PBEsol predicts that BaSrZr2O6 (space group Amm2) (-0.75% uniaxial strain parallel to [010]) has a conduction-band effective mass of 0.51 m₀.

PET-OMAD-S (machine-learned potential) gives Ga7AlN8 (space group P3m1) a formation energy from the elements of -0.72 eV/atom.

r2SCAN gives GaN (biaxially strained by +1.5% in the (0001) plane) a V/N of 11.7 Å3/atom. As measured, unstrained GaN (P63mc) has a volume of 11.52 Å³/atom (diffraction).

LDA gives TaWMo3Cu (space group R3m) a formation energy from the elements of 0.19 eV/atom.

PBE predicts that orthorhombic LaTaO4 has a conduction-band effective mass of 1.22 m₀.

PBEsol predicts that Al2GeO5 (space group Pnma) (remark: doubtful) has an orientationally averaged effective hole mass (harmonic average) of 3.439 m₀.

r2SCAN gives B6P (space group R-3m) (under an applied pressure of 3 GPa) (remark: without LO-TO splitting) a top zone-centre optical mode of 1083 cm-1.

TPSS predicts that Sb2S2Te (space group I4/mmm) (under an applied pressure of 1.5 GPa) (remark: doubtful) has a DOS within ~0.2 eV of E_F of 0.124 states/eV per atom.

PBEsol gives TiN (using the ZrN cell parameters) (remark: without LO-TO splitting) a top zone-centre optical mode of 269 cm-1.

PBEsol predicts that HfTiSO (space group P3m1) (using the HfZrSO cell parameters) has a frequency of the lowest Γ-point optical mode (negative values denote imaginary frequencies) of 134.0 cm-1.

r2SCAN gives NbW3 (space group P4/mmm) a DOS within ~0.2 eV of E_F of 0.368 states/eV per atom and a ⟨v_F⟩ of 8.106 10⁵ m/s.

PBE gives Li2GeTeO6 (space group R3) (biaxially strained by -1% in the (11-20) plane) a conduction-band effective mass of 0.56 m₀.

PBE gives Tl2IBr (space group P4/mmm) a conduction-band effective mass of 0.32 m₀.

LDA gives Ru2B3 (space group P63/mmc) (+2% biaxial strain in the (10-10) plane) a V/N of 9.3 Å3/atom. In the lab, unstrained Ru2B3 (P63/mmc) shows a volume of 9.36 Å³/atom (diffraction).

PBE gives Ag6AlBi (space group Pmm2) (+1.5% uniaxial strain along [010]) a lattice constant a of 4.693 Å, a b lattice parameter of 6.626 Å, a c-axis lattice parameter of 4.970 Å, a ρ of 9.487 g/cm^3, an average distance from each atom to its closest neighbor of 2.876 Å and a smallest first-neighbour distance of aluminum of 2.858 Å.

PET-OMat-S (machine-learned potential) predicts that Co5Ni2Cu (space group P3m1) has a Voigt–Reuss–Hill shear modulus of 84.65 GPa, an aggregate Young's modulus Y (VRH) of 218.2 GPa, a stiffness matrix element C11 of 302.1 GPa, a stiffness matrix element C12 of 127.4 GPa, a stiffness matrix element C13 of 89.93 GPa and a stiffness matrix element C33 of 331.5 GPa.